HSE predicts that chalcopyrite CuGaTe2 [I-42d] (+3% uniaxial strain along [100], other dimensions held) has a theoretical min. direct gap of 1.179 eV, a direction-averaged hole mass mh (harmonic mean) of 0.206 m₀, an elastic strain energy of 5.652 meV per atom and a uniaxial stress σ (positive in tension) of 2.139 GPa. Measurements on CuGaTe2 (I-42d) find a band gap of 1.24 eV (300 K, p-type) and a hole mass of 0.65 m_e (powder, doped, 300 K, density-of-states mass from measured Seebeck and Hall data).
OFR2 predicts that K2PdSe2 [Cmc21] has a theoretical min. direct gap of 1.374 eV.